formula; symmetry; case; functional; result; experimental value
cubic YPd₇; Fm3̄m; -; r²SCAN; unit-cell edge length a 7.995 Å; -
monoclinic ordered Cd₀.₅Zn₀.₅Se₀.₇₅Te₀.₂₅; Pm; -; r²SCAN; "unit-cell edge length a 7.343 Å; b-axis lattice constant 4.234 Å; c-axis lattice parameter 13.96 Å"; -
Pd3S; Cmcm; Sb substituting for Pd (9-fold site), 1 in 24; r²SCAN; "unit-cell edge length a 7.516 Å; b-axis lattice constant 5.369 Å; c-axis lattice parameter 6.379 Å; mean distance between the dopant and its 2 nearest neighbours 2.704 Å; change in cell volume per atom 1.938 %"; -
Y3CTe; Cmcm; Hf substituting for Y (14-fold site), 1 in 18; GGA-PBEsol; "unit-cell edge length a 3.804 Å; b-axis lattice constant 12.31 Å; c-axis lattice parameter 9.517 Å; mean distance between the dopant and its 2 nearest neighbours 2.299 Å; change in cell volume per atom -1.303 %"; -
Ga5AlAs2Sb4; Pm; Si substituting for Sb (site 2 of 4), 12.5% Si; r²SCAN; "unit-cell edge length a 7.257 Å; b-axis lattice constant 4.190 Å; c-axis lattice parameter 10.32 Å; mean distance between the dopant and its 4 nearest neighbours 2.419 Å; change in cell volume per atom -2.439 %"; -
rhombohedral Ni₃C; -; -; r²SCAN; "unit-cell edge length a 4.551 Å; c-axis lattice parameter 12.82 Å; volumetric mass density 8.149 g/cm^3; mean nearest-neighbour (NN) spacing 1.867 Å; mean Ni–neighbor distance (2 nearest neighbors) 1.867 Å"; "a = 4.553, c = 12.92 Å (rhombohedral, hexagonal axes); Ni3C (trigonal, R-3c): density = 7.957 g/cm³"
orthorhombic In₇P₆As; Imm2; Ge dopant on an In site (site 3 of 4), 1 in 14; r²SCAN; "unit-cell edge length a 4.201 Å; b-axis lattice constant 29.27 Å; c-axis lattice parameter 5.920 Å; mean distance between the dopant and its 4 nearest neighbours 2.468 Å; change in cell volume per atom -0.494 %"; -
orthorhombic NiB; Cmcm; -; r²SCAN; "unit-cell edge length a 2.917 Å; b-axis lattice constant 7.311 Å; c-axis lattice parameter 2.962 Å"; a = 2.925, b = 7.396, c = 2.966 Å (diffraction, on the paper's own axes)
tetragonal CoSi₄; I4/mmm; Zn dopant on a Co site, 1 in 5; r²SCAN; "unit-cell edge length a 3.740 Å; c-axis lattice parameter 10.30 Å; mean distance between the dopant and its 8 nearest neighbours 2.418 Å; change in cell volume per atom 3.434 %"; -
UIn3; Pm-3m; Ga substituting for In, 1 in 24; GGA-PBEsol; "unit-cell edge length a 4.546 Å; mean distance between the dopant and its 12 nearest neighbours 3.182 Å; change in cell volume per atom -0.816 %"; -
tetragonal KLaTi₂O₆; P4/mmm; -; r²SCAN; "unit-cell edge length a 3.906 Å; c-axis lattice parameter 7.839 Å"; -
TiSnPt2Se8; C2/m; -; r2SCAN+rVV10; "unit-cell edge length a 23.30 Å; b-axis lattice constant 3.711 Å; c-axis lattice parameter 6.524 Å"; -
A15 Nb₃Ir; -; Lu dopant on an Ir site, 12.5% Lu; r²SCAN; "unit-cell edge length a 5.178 Å; mean distance between the dopant and its 12 nearest neighbours 2.960 Å; change in cell volume per atom 1.686 %"; -
triclinic Ti₂Pd₅; P1̄; Mn dopant on a Ti site, 1 in 8; r²SCAN; "unit-cell edge length a 4.701 Å; b-axis lattice constant 6.715 Å; c-axis lattice parameter 7.197 Å; mean distance between the dopant and its 12 nearest neighbours 2.782 Å; change in cell volume per atom -0.212 %"; -
tetragonal W₂MoAl; P4₂/mmc; -; r²SCAN; "unit-cell edge length a 4.987 Å; c-axis lattice parameter 4.918 Å"; -
monoclinic BaLiBiTe₃; P2₁/m; -; HSE; "unit-cell edge length a 9.450 Å; b-axis lattice constant 4.566 Å; c-axis lattice parameter 9.972 Å; volumetric mass density 5.874 g/cm^3; mean nearest-neighbour (NN) spacing 3.010 Å; ∠(a, c) of the conventional cell 104.7 degrees"; -
trigonal MnTe₂; P3̄m1; -; r2SCAN+rVV10; "unit-cell edge length a 3.918 Å; c-axis lattice parameter 5.927 Å"; -
tetragonal Ti₂NbRu₃; P4/mmm; -; r²SCAN; "unit-cell edge length a 3.083 Å; c-axis lattice parameter 9.365 Å; volumetric mass density 9.174 g/cm^3; mean nearest-neighbour (NN) spacing 2.665 Å; min. internuclear distance 2.648 Å"; -
tetragonal TaMoN; P4/nmm; Au dopant on a Mo site, 1 in 8; r²SCAN; "unit-cell edge length a 3.049 Å; c-axis lattice parameter 8.039 Å; mean dopant–nearest-neighbour distance 2.535 Å; change in cell volume per atom 0.996 %"; -
tetragonal Mg₆GaSn; P4/mmm; Ge dopant on a Sn site, 1 in 8; r²SCAN; "unit-cell edge length a 4.374 Å; c-axis lattice parameter 8.773 Å; mean distance between the dopant and its 12 nearest neighbours 3.088 Å; change in cell volume per atom -0.686 %"; -
tetragonal FeCoNi₄S₈; I4̄m2; -; r²SCAN; "unit-cell edge length a 6.599 Å; c-axis lattice parameter 9.320 Å"; -
Ag3CuZn12; P4/mmm; -; r²SCAN; "unit-cell edge length a 3.871 Å; c-axis lattice parameter 15.35 Å"; -
rhombohedral graphite (C); R-3m; S substituting for C, 1 in 64; r2SCAN+rVV10; "unit-cell edge length a 2.463 Å; mean distance between the dopant and its 3 nearest neighbours 1.718 Å"; -
tetragonal Y₂IrNi; P4/mmm; Ag dopant on a Ni site, 1 in 8; GGA-PBEsol; "unit-cell edge length a 4.788 Å; c-axis lattice parameter 3.362 Å; mean distance between the dopant and its 8 nearest neighbours 2.994 Å; change in cell volume per atom 1.146 %"; -
trigonal Pd₃Ni₃GeSi₂; P31m; Ga dopant on a Si site, 1 in 6; GGA-PBEsol; "unit-cell edge length a 6.147 Å; c-axis lattice parameter 3.494 Å; mean distance between the dopant and its 9 nearest neighbours 2.531 Å; change in cell volume per atom 0.715 %"; -
rhombohedral CdOsF₆; R3̄; -; r²SCAN; "unit-cell edge length a 5.150 Å; c-axis lattice parameter 14.78 Å"; -
rhombohedral MgHfSn₂; R3̄m; -; r²SCAN; "unit-cell edge length a 3.334 Å; c-axis lattice parameter 28.26 Å; volumetric mass density 8.061 g/cm^3; mean nearest-neighbour (NN) spacing 3.039 Å; min. internuclear distance 3.037 Å"; -
orthorhombic ordered In₀.₂₅Ga₀.₇₅P₀.₂₅Sb₀.₇₅; Amm2; As dopant on a Sb site (next to 3 Ga and 1 In), 1 in 12; r²SCAN; "unit-cell edge length a 4.281 Å; b-axis lattice constant 8.526 Å; c-axis lattice parameter 12.09 Å; mean distance between the dopant and its 4 nearest neighbours 2.534 Å; change in cell volume per atom -1.424 %"; -
monoclinic BaCuCrTe₃; P2₁/m; -; r²SCAN; "unit-cell edge length a 8.757 Å; b-axis lattice constant 4.260 Å; c-axis lattice parameter 9.644 Å; volumetric mass density 6.101 g/cm^3; mean nearest-neighbour (NN) spacing 2.820 Å; ∠(a, c) of the conventional cell 105.9 degrees"; -
Hf3S3Se2Te; P3m1; Bi substituting for Te, 1 in 4; r2SCAN+D3(BJ); "unit-cell edge length a 3.702 Å; c-axis lattice parameter 18.62 Å; mean distance between the dopant and its 3 nearest neighbours 3.055 Å; change in cell volume per atom -0.206 %"; -
rhombohedral Y₆VO₁₂; R3̄; -; r²SCAN; "unit-cell edge length a 9.661 Å; c-axis lattice parameter 9.263 Å"; -
monoclinic ordered Zr₀.₅Ti₀.₅Te₂; P2/m; Y dopant on a Zr site, 1 in 4; r2SCAN+rVV10; "unit-cell edge length a 6.615 Å; b-axis lattice constant 3.933 Å; c-axis lattice parameter 6.828 Å; mean distance between the dopant and its 6 nearest neighbours 3.000 Å; change in cell volume per atom 1.811 %"; -